How well do first-principles methods describe Rb2LiGaF6 (Fm-3m)?

Lattice constant a. Calculations give 8.15 Å with PBEsol and 8.155 Å with r2SCAN. In the lab it is 8.208 Å (powder, X-ray diffraction).